Calculated properties

Task: estimate the GGA-PBE result for a (010) slab of Cl$_2$LiNaO$_8$ (Amm2) (10.2 Å thick layer).
Answer: calculated smallest direct gap 5.325 eV

Q: What does BLYP give for Nb substituting for Ti in LiLaTi$_2$O$_6$ (lithium lanthanum titanium oxide) (Pmm2) (on 1 of 8 sublattice sites) (remark: doubtful: the moment doesn't fit the electron count, so bands are partly filled on this k-mesh)?
A: The net spin moment of the cell is 0.511 μB and the largest spin moment on one atom is 0.074 μB.

Q: What does PBE0@PBE give for rock-salt PbTe?
A: The calculated smallest direct gap is 1.587 eV.
Measurements on PbTe (Fm-3m) find a smallest direct gap of 0.32 eV (rocksalt, 300 K).

Task: estimate the MACE-MPA-0 (machine-learned potential) result for BCRe$_4$Si$_2$Y$_2$ (C2/m).
Answer: volume 16.0 Å³ per atom

Task: estimate the GGA-PBE result for Na$_2$O$_6$SbTa (P2$_1$/c).
Answer: volume 12.0 Å³ per atom

Task: estimate the GGA-PBEsol result for a (010) slab of Al$_3$AsBi$_3$In (Cm) (11.1 Å thick layer).
Answer: ionization potential 4.49 eV

Task: estimate the PET-OMat-S+D3(BJ) (machine-learned potential) result for Sb substituting for S (next to 1 Mo and 2 W) in MoSSe$_3$W (Cm) (on 1 of 4 sublattice sites).
Answer: substitution energy 2.14 eV

Q: What does GGA-PBE give for a (0001) slab of Lu (P6$_3$/mmc) (10.7 Å thick layer)?
A: The density of states within about 0.2 eV of the Fermi level is 2.276 states/eV per atom.

Q: What does GGA-PBEsol give for a neutral missing Sr atom in SrTiO$_3$ (strontium titanium oxide) (Amm2) (supercell size: 40 atoms, reference: pure elements)?
A: The defect formation energy is 8.76 eV.

Task: estimate the GGA-PBEsol result for C$_2$SiTa (P6$_3$mc).
Answer: density of states within about 0.4 eV of the Fermi level 0.278 states/eV per atom

Task: estimate the GGA-PBEsol result for Mg substituting for Al in ScAl$_2$Ga$_3$As$_6$ (scandium aluminum gallium arsenide) (P31m) (on 1 of 6 sublattice sites) (remark: doubtful).
Answer: substitution energy 0.89 eV

Q: What does WC give for S$_4$SbTl$_3$ (I$\bar{4}$3m)?
A: The hole mass (harmonic mean over directions) is 0.707 m_e.

Q: What does SCC-DFTB (tight binding) give for the (10-10) surface of hcp Ag (P63/mmc) (7.4 Å film)?
A: The density of states within about 0.2 eV of the Fermi level is 0.349 states/eV per atom.

Task: estimate the vdW-DF2 result for La2Zn6Ge3 (P-62m).
Answer: density of states within about 0.4 eV of the Fermi level 0.265 states/eV per atom

Q: What does DFT-LDA give for a (001) slab of MnP-type GePt (Pnma) (9.2 Å thick layer) (remark: doubtful)?
A: The density of states within about 0.2 eV of the Fermi level is 0.477 states/eV per atom.

Q: What does GGA-PBEsol give for the (11-20) surface of wurtzite CdSe (P63mc) (4.3 Å film)?
A: The mean distance to the nearest neighbour is 2.564 Å, the distance between the film's outermost nuclei is 2.590 Å and the shortest distance between two atoms is 2.564 Å.

Task: estimate the HSE06@PBE result for the (110) surface of cubic BAs (F-43m) (15.2 Å film).
Answer: calculated smallest direct gap 2.291 eV
When bulk BAs (zinc blende, F-43m) is measured, the smallest direct gap is 4.12 eV (300 K, spectroscopic ellipsometry).

Q: What does r²SCAN give for a (100) slab of D022 Ni$_3$V (7.0 Å thick layer) (remark: doubtful: it includes the strain energy of another functional's geometry)?
A: The surface energy is 2.95 J/m².

Task: estimate the GGA-PBE result for a neutral O self-interstitial in rutile GeO$_2$ (P4$_2$/mnm) (48-atom host supercell, Ge-rich regime) (remark: doubtful: it includes the strain energy of another functional's geometry).
Answer: defect formation energy 6.90 eV

Task: estimate the GGA-PBEsol result for Br substituting for Se in ordered MnS$_{0.5}$Se$_{0.5}$ (R$\bar{3}$m) (on 1 of 7 sublattice sites).
Answer: substitution energy 0.21 eV

Task: estimate the GGA-PBE result for a (110) slab of intermetallic Ti$_2$PdZn (P4mm) (6.8 Å thick layer).
Answer: mean distance to the nearest neighbour 2.636 Å, distance between the film's outermost nuclei 4.921 Å and shortest distance between two atoms 2.595 Å

Q: What does RPBE give for a (001) slab of MgCuAs (magnesium copper arsenide) (P4/nmm) (6.3 Å thick layer)?
A: The calculated band gap is 0.00 eV.

Task: estimate the HSE06@PBE result for a (110) slab of ordered GaP$_{0.5}$As$_{0.5}$ (Pmc2$_1$) (10.3 Å thick layer).
Answer: electron affinity 3.58 eV

Q: What does GGA-PBEsol give for a (11$\bar{2}$0) slab of intermetallic MgTiNi$_2$Bi$_2$ (R3m) (6.4 Å thick layer)?
A: The work function is 4.27 eV.

Task: estimate the r²SCAN+rVV10 result for a neutral missing Al atom in Cr3Si-type AlMo$_3$ (32-atom simulation cell).
Answer: density of states within about 0.4 eV of the Fermi level 0.427 states/eV per atom

Q: What does GGA-PBE give for a sheet of HSi$_3$?
A: The calculated widest gap near the Fermi level is 0.874 eV and the calculated gap between filled and empty levels is 0.874 eV.

Q: What does DFT-LDA give for a (11$\bar{2}$0) slab of NaNbSSe (P$\bar{6}$m2) (8.5 Å thick layer)?
A: The mean distance to the nearest neighbour is 2.518 Å, the distance between the film's outermost nuclei is 7.489 Å and the shortest distance between two atoms is 2.355 Å.

Q: What does r²SCAN give for the (11-20) surface of Si2GeSn (P3m1) (8.2 Å film, hydrogen-capped)?
A: The ionization potential is 4.86 eV.

Q: What does DFT-LDA give for a sheet of ordered TiS$_{1.5}$Se$_{0.5}$ (Cm) (3-layer) (remark: doubtful)?
A: The electron affinity is 5.98 eV.

Q: What does GGA-PBE give for a (110) slab of PdPtS$_2$ (palladium platinum sulfide) (Pmm2) (12.1 Å thick layer)?
A: The ionization potential is 5.29 eV.

Task: estimate the PBE+D3 result for a sheet of h-GaTe (2-layer).
Answer: ionization potential 4.86 eV
Experimentally, GaTe (C2/m) has an ionisation energy of 4.95 eV.

Task: estimate the GGA-PBEsol result for the (100) surface of ScVGe2 (Pmn21) (5.6 Å film) (remark: doubtful: it includes the strain energy of another functional's geometry).
Answer: surface energy 1.40 J/m²